Formula & Symmetry & Case & Functional & Remark & Result & lab value \\
\hline
NiAg2Cu2Al5 & Cm & - & r²SCAN & - & lattice constant a 12.40 Å; lattice constant b 4.123 Å; lattice constant c 7.046 Å; density 5.970 g/cm³; mean distance to the nearest neighbour 2.487 Å; β of the conventional cell 124.0 ° & - \\
LaSc2O4 & Fd-3m & - & r²SCAN & - & lattice constant a 9.287 Å & - \\
InGaSTe & - & ultrathin sheet & r²SCAN & - & lattice constant a 3.968 Å; height between the outermost atoms 5.082 Å & - \\
elpasolite Rb2NaAlF6 & Fm-3m & - & r²SCAN & - & lattice constant a 8.259 Å & a = 8.309 Å (single crystal, single-crystal X-ray diffraction) \\
Sc4SnBiN2 & P-6m2 & - & r²SCAN & - & lattice constant a 3.339 Å; lattice constant c 14.36 Å & - \\
LiNbO3-type MgTiO3 & - & point defect Ge_Mg, site fraction 1/8 & HSE & - & lattice constant a 5.110 Å; lattice constant c 13.67 Å; mean distance from the doped site to its 6 nearest neighbours 2.221 Å; change in volume per atom 1.786 % & - \\
Y3FeAl3Si2 & P-62m & point defect Ni_Si, site fraction 1/6 & r²SCAN & - & lattice constant a 6.834 Å; lattice constant c 4.178 Å; mean distance from the doped site to its 9 nearest neighbours 2.828 Å; change in volume per atom -0.857 % & - \\
La5Ag & P4/mmm & Zn substituting for Ag, 1 in 4 & r²SCAN & - & lattice constant a 3.801 Å; lattice constant c 14.02 Å; mean distance from the doped site to its 8 nearest neighbours 3.258 Å; change in volume per atom 0.166 % & - \\
fcc Pd & - & point defect Re_Pd, 3.7% Re doping & r²SCAN & - & lattice constant a 3.903 Å; mean distance from the doped site to its 12 nearest neighbours 2.711 Å; change in volume per atom -0.441 % & - \\
AuAg15In4 & P4/mmm & - & r²SCAN & - & lattice constant a 4.172 Å; lattice constant c 20.84 Å & - \\
CuHg2GaS4 & I-4 & point defect Al_Hg (site 1 of 2), site fraction 1/8 & r²SCAN & - & lattice constant a 5.667 Å; lattice constant c 10.88 Å; mean distance from the doped site to its 4 nearest neighbours 2.312 Å; change in volume per atom -0.606 % & - \\
Heusler Co2MnGa & Fm-3m & point defect Mo_Co, site fraction 1/16 & r²SCAN & doubtful & lattice constant a 5.721 Å; mean distance from the doped site to its 8 nearest neighbours 2.555 Å; change in volume per atom 2.302 % & - \\
CsCl-type PdIn & - & point defect Y_Pd, site fraction 1/16 & r²SCAN & - & lattice constant a 3.306 Å; mean distance from the doped site to its 8 nearest neighbours 3.035 Å; change in volume per atom 3.540 % & - \\
HgVO3 & P-1 & - & rev-vdW-DF2 & - & lattice constant a 3.587 Å; lattice constant b 4.824 Å; lattice constant c 8.688 Å; density 6.774 g/cm³; mean distance to the nearest neighbour 1.804 Å & a = 3.592, b = 4.752, c = 8.588 Å (single crystal, single-crystal X-ray diffraction, on the paper's own axes) \\
Cu2GeS2Se & Imm2 & Zn substituting for Cu, 1 in 10 & r²SCAN & - & lattice constant a 3.929 Å; lattice constant b 11.25 Å; lattice constant c 5.322 Å; mean distance from the doped site to its 4 nearest neighbours 2.381 Å; change in volume per atom 1.391 % & - \\
ScTeI & P3m1 & - & r²SCAN+D3(BJ) & - & lattice constant a 4.108 Å; lattice constant c 6.832 Å & - \\
alpha-Sn & Fd-3m & Al substituting for Sn, 6.25% Al & r²SCAN & - & lattice constant a 6.514 Å; mean distance from the doped site to its 4 nearest neighbours 2.696 Å; change in volume per atom -2.388 % & - \\
FeIr3Rh12 & P4/mmm & - & r²SCAN & - & lattice constant a 3.803 Å; lattice constant c 15.21 Å & - \\
Co3Si & P63/mmc & - & GGA-PBEsol & - & lattice constant a 4.890 Å; lattice constant c 3.903 Å & a = 4.98, c = 4.07 Å (powder) \\
Ag3Cu & P4/mmm & - & r²SCAN & - & lattice constant a 2.859 Å; lattice constant c 7.755 Å; density 10.14 g/cm³; mean distance to the nearest neighbour 2.731 Å; shortest distance between two atoms 2.688 Å & - \\
YCuF6 & R-3 & point defect Cd_Cu, site fraction 1/4 & r²SCAN & - & lattice constant a 5.210 Å; lattice constant c 14.52 Å; mean distance from the doped site to its 6 nearest neighbours 2.108 Å; change in volume per atom 3.600 % & - \\
Y2Rh3Au & R-3m & - & r²SCAN & - & lattice constant a 5.390 Å; lattice constant c 13.05 Å & - \\
Co2AsO4Cl & P21/m & point defect Si_As, site fraction 1/4 & r²SCAN & - & lattice constant a 4.925 Å; lattice constant b 6.582 Å; lattice constant c 6.744 Å; mean distance from the doped site to its 4 nearest neighbours 1.634 Å; change in volume per atom -1.816 % & - \\
Mo4S7Te & P3m1 & point defect Fe_Mo (site 4 of 4), site fraction 1/12 & r²SCAN+D3(BJ) & - & lattice constant a 3.199 Å; lattice constant c 25.20 Å; mean distance from the doped site to its 6 nearest neighbours 2.520 Å; change in volume per atom -0.455 % & - \\